DFT results

Ga9NiCa in P63/mmc, #194 was studied in DFT (PBE), where its ΔHf equals -0.24 eV atom⁻¹.
Pb2Mn2Ca in I4/mmm, #139 (spins alternating (110) planes) was studied in r2SCAN+rVV10, where its density of states N(E) averaged over approximately EF ± 0.4 eV equals 0.472 states/eV per atom and its maximum local spin moment equals 4.068 μB.
As measured, TiS2 (C2/m) has a volume of 39.12 Å³/atom (diffraction). Within PET-OMAD-S+D3(BJ) (machine-learned potential), cubic titanium disulphide in Fd-3m, #227 is found to have an atomic volume of 17.3 Å³ per atom.
Experimentally, ZnS (F-43m) has a volume of 19.09 Å³/atom (diffraction). zinc-blende ZnS in F-43m was studied in PET-OMAD-S (machine-learned potential), where its atomic volume equals 19.2 Å³ per atom.
Ni2MgSn in Fm-3m was studied in DFT (PBE), where its ΔHf equals -0.28 eV atom⁻¹.
Within PET-OMAD-S (machine-learned potential), Pb4HgRh in I422, #97 (-0.75% uniaxial strain along [100]) is found to have an atomic volume of 24.5 Å³ per atom.
In experiments on CaCu3Ti4O12 (Im-3), the ordered moment is 0.796 μB (for Cu, 2 K, four-circle neutron diffraction). Within DFT (PBE), calcium copper titanium oxide in Im-3, #204 is found to have a maximum local spin moment of 0.556 μB.
Within PET-OMat-S (machine-learned potential), nickel monoantimonide in F-43m, #216 is found to have a ΔE relative to P63/mmc of 457.6 meV per atom.
NaBe2Ge2 in P4/nmm was studied in PET-OMAD-S (machine-learned potential), where its C44 equals 31.49 GPa, its Poisson's ratio (Voigt–Reuss–Hill average) equals 0.259, its longitudinal wave velocity of the polycrystalline aggregate equals 5.416 km/s, its isotropic aggregate VS equals 3.090 km/s and its elastic-constant Debye temperature TD equals 412.8 K.
Zr3PbO4F6 in Fm-3m, #225 (at 12 GPa) was studied in DFT (PBEsol), where its lowest zone-center optical phonon frequency (negative if imaginary) equals 70.54 1/cm.
A sheet of PbSeO3 was studied in DFT (PBE), where its EA equals 1.86 eV.
Within DFT-LDA, Ni2CoRu in P-6m2, #187 is found to have a density of states N(E) averaged over approximately EF ± 0.2 eV of 1.378 states/eV per atom, a mean Fermi velocity ⟨vF⟩ of 2.519 10⁵ m/s, a degree of spin polarisation around EF of -35.93 % and a maximum local spin moment of 1.765 μB.
Within DFT (PBEsol), LiInO2 in P63/mmc (remark: doubtful) is found to have a directionally averaged hole effective mass (harmonic mean) of 1.772 m₀.
SnSe2 in Fd-3m was studied in PET-OMat-S (machine-learned potential) (remark: without LO-TO splitting), where its highest optical phonon frequency at Γ equals 220 1/cm.
Within r2SCAN meta-GGA, SnInAg2 in P3m1, #156 (remark: doubtful: it includes the strain energy of another functional's geometry) is found to have a ΔHf of 0.13 eV atom⁻¹.
Cd3Zn2Se5 in R3m (+0.5% biaxial strain in the (11-20) plane) was studied in Stillinger-Weber (force field), where its strain energy equals 0.416 meV per atom and its average in-plane normal stress (+ tensile, − compressive) equals 0.539 GPa.
Within rigid-ion Morse (force field), Ba3Zr2SnO9 in P4/mmm is found to have a G_VRH of 100.9 GPa, a Young's modulus E in the Hill approximation of 253.1 GPa, a Poisson's ratio (Voigt–Reuss–Hill average) of 0.254, a longitudinal wave velocity of the polycrystalline aggregate of 6.850 km/s, an isotropic aggregate VS of 3.933 km/s and an elastic-constant Debye temperature TD of 532.8 K.
Cd3Mg3As4 in P-42m, #111 was studied in PBE0, where its calculated band-gap energy equals 1.16 eV.
Within GFN1-xTB (tight binding), MoNbS2Se2 in Pm, #6 is found to have a density of states N(E) averaged over approximately EF ± 0.4 eV of 0.568 states/eV per atom.
LuYO3 in P3m1, #156 was studied in DFT (PBEsol) (remark: without LO-TO splitting), where its highest optical phonon frequency at Γ equals 524 1/cm.
Within SevenNet-0 (machine-learned potential), ZnCa2O2Cl2 in I4/mmm, #139 is found to have an atomic volume of 16.8 Å³ per atom.
Within GFN1-xTB (tight binding), Al3Ga3As5Sb in Cm, #8 (-1% biaxial strain in the (001) plane) is found to have a strain energy of 1.803 meV per atom and an average in-plane normal stress (+ tensile, − compressive) of -1.239 GPa.
Within PBE0@PBE, potassium trichlorocadmate in Pm-3m, #221 is found to have a calculated minimum direct band gap of 4.486 eV.
NbMoCN in C2 was studied in WC, where its calculated band-gap energy equals 0.00 eV.